Computed values

At the r²SCAN level, orthorhombic Mg1 Sc2 Zr3 in Cmcm shows a bulk modulus of 68 GPa.
At the r²SCAN level, tetragonal F6 Ge1 Li2 in P4_2/mnm shows a bulk modulus of 59 GPa.
At the r²SCAN level, orthorhombic K1 Li1 O1 in Cmce shows a bulk modulus of 40 GPa.
According to r²SCAN, Hf3CP in Cmcm has a bulk modulus of 180 GPa.
At the r2SCAN+rVV10 level, cubic F4 Si1 in I-43m shows a bulk modulus of 12 GPa.
According to r²SCAN, SrIn5 in Cmmm has a bulk modulus of 38 GPa.
According to r²SCAN, rhombohedral Au4 In2 La1 Sc1 in R-3m has a bulk modulus of 90 GPa.
According to r²SCAN, monoclinic Ca2 In7 Sn2 in C2/m has a bulk modulus of 41 GPa.
According to r²SCAN, monoclinic La3 S4 Y1 in C2/m has a bulk modulus of 87 GPa.
According to r²SCAN, orthorhombic Cu1 La2 N1 in Cmcm has a bulk modulus of 74 GPa.
In the lab, PbAl2Si2O8 (C2/c) shows a bulk modulus of 76.4 GPa (monoclinic feldspar, single crystal, 300 K, single-crystal XRD in diamond-anvil cell). At the r²SCAN level, lead feldspar (PbAl2Si2O8) in C2/c shows a bulk modulus of 75 GPa.
According to r²SCAN, tetragonal Ga5 Rh1 Y1 in P4/mmm has a bulk modulus of 96 GPa.
At the r²SCAN level, gugiaite (Ca2BeSi2O7) shows a bulk modulus of 118 GPa.
According to r2SCAN+rVV10, rhombohedral Ag4 Sn2 Te5 in R-3m has a bulk modulus of 49 GPa.
According to r2SCAN+U, orthorhombic O4 W1 Y1 in Cmmm has a bulk modulus of 195 GPa.
According to r²SCAN, tetragonal Ba2 Ir3 Rh1 Sn4 in P-4m2 has a bulk modulus of 102 GPa.